| Formula | Space group | Case | Functional | Remark | Calculated minimum direct band gap [eV] | experiment |
|---|---|---|---|---|---|---|
| wurtzite InN | P63mc | +0.75% biaxial strain in the (0001) plane | PBE+D3(BJ) | doubtful: the gap is so narrow that the bands may be crossed or inverted | 0.038 | unstrained InN (P63mc): band gap = 0.7 eV (300 K, direct) |
| TiGeO4 | Pnc2 | on the lattice of SnGeO4 | SCAN | - | 2.683 | - |
| ordered ZnSe0.75Te0.25 | Cm | uniaxial [010] strain of +3% | rVV10 | - | 0.609 | - |
| ordered GaP0.25As0.75 | Cm | - | PBE+D3(BJ) | - | 0.721 | GaP0.25As0.75 (alloy, F-43m): band gap = 1.72 eV (film, photoluminescence) |
| ordered W0.5Mo0.5S0.25Se1.75 | Pm | biaxially strained by +4.5% in the (001) plane, cell otherwise fixed | HSE06@PBE | - | 1.515 | - |
| Li7SbO6 | R3 | - | HSE06 | - | 5.551 | - |
| Mg2PBr | P3m1 | - | LDA | - | 1.601 | - |
| Mg2Cd2SSeTe2 | Pmm2 | -1% biaxial strain in the (001) plane | PBEsol | - | 1.017 | - |